Simulation summary

Calculations on RuNiSi4 (space group R-3m) with vdW-DF-cx (remark: doubtful: it includes the strain energy of another functional's geometry) yield a ΔE_f of -0.35 eV per atom.
With LDA, we obtain for Cs2LiVS4 (space group Fddd) (+2.4% axial strain in the [010] direction) a theoretical smallest valence-to-conduction band gap at the same k-point of 1.493 eV.
In the lab, NaCl (Fm-3m) shows a shear modulus of 14.7 GPa, a Young's modulus of 40 GPa (polycrystal, hot forged), a C11 of 48.7 GPa (single crystal, 300 K), a C12 of 12.9 GPa (rock salt, single crystal, bending and torsion), a C44 of 12.8 GPa (293 K) and a Poisson's ratio of 0.26 (single crystal, 300 K, isotropic average of handbook single-crystal elastic constants). With SevenNet-0 (machine-learned potential), we obtain for sodium chloride (NaCl) a Hill shear modulus of 13.86 GPa, an E_Hill of 35.22 GPa, a single-crystal elastic constant C11 of 48.99 GPa, a single-crystal elastic constant C12 of 13.88 GPa, a single-crystal elastic constant C44 of 11.83 GPa and a Poisson's ratio (Hill) of 0.271.
With PBEsol, we obtain for TaHfCN (space group Pmm2) a N(E) within ~0.2 eV of E_F of 0.623 states/eV per atom.
With AM05, we obtain for RuCoNi2 (space group F-43m) a ΔE_f of 0.27 eV per atom.
Calculations on GeSc4Te7 (space group P-3m1) with rev-vdW-DF2 yield a theoretical VBM–CBM gap of 0.39 eV.
Calculations on Al2PAs (space group P3m1) (-4.5% biaxial strain in the (11-20) plane, other dimensions held) with PBEsol (remark: without LO-TO splitting) yield a highest optical phonon frequency at Γ of 500 1/cm.
With PBE, we obtain for a nanosheet of VReS4 (uniaxial strain of +4.5% parallel to the shortest primitive vector, no Poisson relaxation) a mean NN distance of 2.361 Å, a height difference Δz between the highest and lowest atoms of 3.020 Å, a shortest bond length from S to its first coordination sphere of 2.352 Å and a longest center-to-vertex distance in the S coordination polyhedron of 2.407 Å.
With PBEsol, we obtain for SiSn (space group Imm2) (-1% axial strain in the [100] direction) an E_strained − E_unstrained of 0.835 meV atom⁻¹ and a uniaxial stress σ (positive in tension) of -0.993 GPa.
Calculations on LaScTaNbO8 (space group P2) with r2SCAN yield a volumetric mass density of 6.329 g/cc, a mean NN distance of 1.973 Å, a unit-cell parameter a of 5.109 Å, a unit-cell edge length b of 5.721 Å, a unit-cell edge length c of 5.271 Å and a lattice parameter β (conventional cell) of 93.98 deg.
With MACE-MPA-0 (machine-learned potential), we obtain for Cr3MnAs4 (space group P2/m) a ΔE_f of -0.20 eV per atom.
With PBE, we obtain for BaCaCd4Sb4 (space group P2/m) (+3% axial strain in the [010] direction) (remark: doubtful) a N(E) within ~0.2 eV of E_F of 0.039 states/eV per atom.